{"compound": "Zn2NI", "space_group": "P3m1", "method": "PBE+D3(BJ)", "K_0 [GPa]": 47}
{"compound": "PdNi₇Si₈", "space_group": "No. 6", "method": "MACE-MPA-0 (machine-learned potential)", "lowest optical phonon frequency at Γ (imaginary shown as negative) [1/cm]": 106.4}
{"compound": "FeCl₃", "space_group": "No. 221", "system": "under 8 GPa", "lab value": "FeCl3 (R-3) at ambient pressure: volume = 23.12 Å³/atom (diffraction)", "method": "DFT-PBE", "average volume per atom [Å³ per atom]": 23.5}
{"compound": "CdZn₃S₃Se", "space_group": "No. 8", "system": "(001)-plane biaxial strain: +0.8%", "method": "Stillinger-Weber (force field)", "energy relative to the unstrained structure [meV per atom]": 1.114, "average in-plane stress (tensile positive) [GPa]": 0.976}
{"compound": "ZrRuGe₂Si₂", "space_group": "No. 5", "system": "uniaxially strained by -1% along [010]", "method": "DFT-PBEsol", "remark": "doubtful: the average over energy may be far from the value at the Fermi level itself, and can even change the other way", "density of electronic states g(E) within roughly 0.2 eV on either side of the Fermi level [states/eV per atom]": 0.236}
{"compound": "ZrGe2Si3N8", "space_group": "Pm", "method": "MACE-MPA-0 (machine-learned potential)", "average volume per atom [Å³ per atom]": 12.3}
{"compound": "Fe₂PtPdNi₄", "space_group": "No. 47", "method": "EAM (force field)", "K_0 [GPa]": 167}
{"compound": "CuGaO₂", "space_group": "No. 36", "method": "DFT-PBEsol", "remark": "doubtful", "density of electronic states g(E) within roughly 0.2 eV on either side of the Fermi level [states/eV per atom]": 0.106}
{"compound": "LaY₄N₅", "space_group": "No. 166", "system": "(0001)-plane biaxial strain: -1%", "method": "PET-MAD-S 1.6 (machine-learned potential)", "remark": "without LO-TO splitting", "maximum zone-center phonon frequency (no LO-TO splitting) [1/cm]": 558}
{"compound": "antiperovskite Sc₃InN", "system": "(001)-plane biaxial strain: +1%", "method": "DFT-PBE", "density [g/cm^3]": 4.828, "average nearest-neighbor distance [angstrom]": 2.427, "shortest Sc nearest-neighbour distance [angstrom]": 2.224, "longest Sc bond length in the first coordination shell [angstrom]": 2.258, "out-of-plane strain ε_⊥ for the (001) orientation [%]": -0.494}
{"compound": "Co3O4", "space_group": "Fd-3m", "system": "-1.5% biaxial strain in the (001) plane", "method": "DFT-PBE", "magnetic moment per atom [μ_B/atom]": 0.00}
{"compound": "HgO", "space_group": "No. 154", "system": "uniaxially strained by -0.75% along [11̄00]", "method": "HSE06@PBE", "computed minimum direct band gap [eV]": 2.345}
{"compound": "TaMoSSe₃", "space_group": "No. 156", "method": "DFT (LDA)", "density of electronic states g(E) within roughly 0.2 eV on either side of the Fermi level [states/eV per atom]": 0.451}
{"compound": "hexagonal MoP", "system": "under 2.5 GPa", "method": "DFT-PBE", "density of electronic states g(E) within roughly 0.2 eV on either side of the Fermi level [states/eV per atom]": 0.371, "average Fermi velocity [10⁵ m/s]": 6.520}
{"compound": "TiN", "space_group": "P63/mmc", "method": "DFT-PBE", "density of electronic states g(E) within roughly 0.2 eV on either side of the Fermi level [states/eV per atom]": 0.371}
{"compound": "KInF₄", "space_group": "No. 140", "method": "PBEsol+D3(BJ)", "remark": "doubtful", "hole conductivity effective mass (directional harmonic mean) [mₑ]": 3.272}